Calculated properties

TiWTaC3 [C2] by DFT-PBE => theoretical electronic band gap 0.00 eV
WSSe [P-6m2], +2% biaxial strain in the (0001) plane, other dimensions held by DFT-HSE06 => theoretical electronic band gap 0.96 eV; vs expt.: WSSe (P3m1): optical gap = 1.9 eV (film, 1 layer, 0 K, photoluminescence)
CuInTe2 [P4/mmm] by PBE+D3 => theoretical electronic band gap 0.00 eV; vs expt.: CuInTe2 (chalcopyrite, I-42d): band gap = 0.95 eV (298 K)
MgNiCr4O8 [F-43m] by BLYP => theoretical electronic band gap 0.00 eV
Ti2N2O [Cmc2_1], -1.5% biaxial strain in the (010) plane by GLLB-SC => theoretical electronic band gap 3.88 eV
GaAl2PAs2 [Cm], -0.75% biaxial strain in the (001) plane by AM05 => theoretical electronic band gap 1.37 eV
ScBi2FeO6 [R3], +4.5% shear strain between [11-20] and [0001] by revPBE (remark: not the ground state) => theoretical electronic band gap 0.89 eV
TaSbO5 [I4mm] by rSCAN => theoretical electronic band gap 2.28 eV
SnPbBr4 [P2/m], +3.6% shear strain between [010] and [001] by HSE06@PBE => theoretical electronic band gap 2.73 eV
Al2SeS [P-6m2] by revPBE+D3(BJ) => theoretical electronic band gap 1.09 eV
SiGe5N8 [Pm], +0.75% shear strain between [010] and [001] by HSE06@PBE => theoretical electronic band gap 4.03 eV
LiGaSe2 [P-6m2] by DFT (LDA) => theoretical electronic band gap 0.00 eV; vs expt.: LiGaSe2 (Pna21): band gap = 3.34 eV (single crystal, 298 K)
Mg3Cd5Te8 [Amm2], Amm2 order with 54% unlike pairs by DFT-PBEsol => theoretical electronic band gap 1.05 eV
GeC [P3m1], -4.5% biaxial strain in the (0001) plane by PBEsol0 => theoretical electronic band gap 3.28 eV
KH2PO3Te [Cm], +2.4% uniaxial strain along [010] by WC => theoretical electronic band gap 2.99 eV
hexagonal-diamond Ge [P63/mmc] by PBE+SOC => theoretical electronic band gap 0.00 eV
tetragonal BiOI [P4/nmm] by HSE06@PBE => theoretical electronic band gap 2.33 eV; vs expt.: band gap = 1.8 eV (PbFCl type, approximate)
SnSi7C4Ge4 [P3m1], +1.6% biaxial strain in the (0001) plane by DFT-PBE => theoretical electronic band gap 0.00 eV
NbSSe, 2D sheet, +1.5% biaxial strain in its plane by GFN1-xTB (tight binding) => theoretical electronic band gap 0.00 eV
BiSbTe2 [P3m1], +1.2% uniaxial strain along [1-100] by DFT (LDA) (remark: doubtful: the gap is so narrow that the bands may be crossed or inverted) => theoretical electronic band gap 0.03 eV
MgZnO2 [Pmc2_1], +4.5% shear strain between [001] and [100] by HSE06@PBE => theoretical electronic band gap 3.80 eV; vs expt.: MgZnO2 (alloy, P63mc): band gap = 4.5 eV (film)
HfTiO4 [Pmn21], at 2 GPa by DFT-PBEsol => theoretical electronic band gap 2.09 eV; vs expt.: HfTiO4 (orthorhombic, Pbcn): optical gap = 3.42 eV (film, as deposited, indirect allowed transition, XPS Hf:Ti 0.48:0.52, optical absorption)
CuTlSe2 [I-42d], -1.5% biaxial strain in the (110) plane by DFT-HSE06 => theoretical electronic band gap 0.17 eV
Pb2ZrSnO6 [Pmm2], -1.5% uniaxial strain along [100] by DFT-PBE => theoretical electronic band gap 2.59 eV